DFT results

Formula & Space group & expt. & Method & Remark & Result \\
\hline
Nb & Fm-3m & - & PBEsol & doubtful: the cell is unstable against strain in DFT & C11 -25.38 GPa; C12 276.7 GPa; C44 -66.77 GPa \\
LuF$_{3}$ (lutetium trifluoride) & P$\bar{3}$m1 & LuF3 (Pnma): electronic permittivity = 2.453 (along c, 295 K, polarized infrared reflectance), refractive index = 1.525 (at 589 nm) & PBE & - & wavenumber of the lowest-lying optical phonon at the Brillouin zone centre (negative if imaginary) 139.2 cm-1; average high-frequency dielectric constant 2.362; directionally averaged long-wavelength refractive index 1.537; extraordinary minus ordinary refractive index -0.003 \\
α-lithium aluminum oxide & - & - & GW (G0W0 from PBE) & - & theoretical band gap 9.28 eV \\
ordered ZrTa$_{0.5}$Nb$_{0.5}$N$_{2}$ & P$\bar{6}$m2 & - & PBE & without LO-TO splitting & ω$_{max}$(Γ) 637 cm-1 \\